With HSE06, we obtain for VLiS2 (P-3m1) a theoretical band gap of 1.44 eV.

With r2SCAN, we obtain for WSnO4 (P2_1/c) a volume of 11.6 Å³ per atom. Measurements on WSnO4 (Pnna) find a volume of 13.65 Å³/atom (diffraction).

With r2SCANh, we obtain for Zn3ZrTi2N6 (Cc) a static permittivity of 17.4.

With r2SCAN+U, we obtain for W3Ta2OsGa2Mg2Sr4Ba6O30 (P3m1) a density of 7.41 g/cm³ and an energy above competing phases of 84 meV/atom.

With r2SCAN, we obtain for MgGaSiAs3 (Cc) (carriers: holes, per-atom: 0.1) a superconducting temperature with 0.1 holes per atom in r2SCAN of 1.5 K, a superconducting temperature by anisotropic theory with 0.1 holes per atom in r2SCAN of 1.5 K, an electron-phonon coupling λ with 0.1 holes per atom in r2SCAN of 0.52 and a logarithmic mean energy of the phonons that couple with 0.1 holes per atom in r2SCAN of 11.4 meV.

Calculations on CrAl2MnN4 (I-4) with r2SCAN yield a net moment of 0.00 μB per atom.

With r2SCAN, we obtain for YF2 (I4/mmm) an energy of formation of -3.63 eV per atom.

With r2SCAN, we obtain for SnPbPd6 (P4/mmm) an energy of formation of -0.41 eV per atom.

Calculations on Hg2SbF6 (I4/mmm) with r2SCAN+rVV10 (remark: the magnetic order is undecided) yield a net moment of 0.11 μB per atom.

With r2SCANh, we obtain for ZnTiMoO6 (R3) a theoretical band gap of 3.95 eV.

Calculations on tetragonal scheelite BiVO4 (I41/a) with an optimally tuned hybrid (PBE-based, with a spin-orbit correction) yield a theoretical excess of the least direct gap over the band gap, by the optimally tuned hybrid of 0.08 eV.

With r2SCAN+U, we obtain for TiMgCu2O4 (C2/m) (temperature: 300) a lattice thermal conductivity in its best direction at 300 K by the Boltzmann equation in r2SCAN+U of 14.71 W/(m K), a mean lattice thermal conductivity with one isotope of each element at 300 K by the Boltzmann equation in r2SCAN+U of 10.50 W/(m K), a share of the heat-carrying phonons' scattering that is by four-phonon collisions at 300 K by the Boltzmann equation in r2SCAN+U of 20.4 %, a free path beyond which half of the heat is carried at 300 K by the Boltzmann equation in r2SCAN+U of 30.9 nm, a lattice thermal conductivity along a at 300 K by the Boltzmann equation in r2SCAN+U of 14.43 W/(m K) and a lattice thermal conductivity along b at 300 K by the Boltzmann equation in r2SCAN+U of 9.63 W/(m K).

With r2SCAN+rVV10, we obtain for AgAuSiSe3 (P21/c) a lattice thermal conductivity along a at 300 K by the Boltzmann equation in r2SCAN of 0.42 W/(m K), a lattice thermal conductivity along b at 300 K by the Boltzmann equation in r2SCAN of 0.44 W/(m K), a lattice thermal conductivity along c at 300 K by the Boltzmann equation in r2SCAN of 0.63 W/(m K), a free path beyond which half of the heat is carried at 300 K by the Boltzmann equation in r2SCAN of 10.6 nm, a mean lattice thermal conductivity with one isotope of each element at 300 K by the Boltzmann equation in r2SCAN of 0.49 W/(m K) and a share of the heat-carrying phonons' scattering that is by four-phonon collisions at 300 K by the Boltzmann equation in r2SCAN of 24.4 %.

With r2SCAN+U, we obtain for NiSr3O4 (Pmmm) a net moment of 0.00 μB per atom.

Calculations on CuBe2O2F (R-3m) with r2SCAN+U yield an energy of formation of -2.54 eV per atom.

Calculations on TiCuNa2O4 (P-1) with derived from displacements and Berry phases for the dielectric response (r2SCAN) yield a lowest polar vibration of 140 cm⁻¹.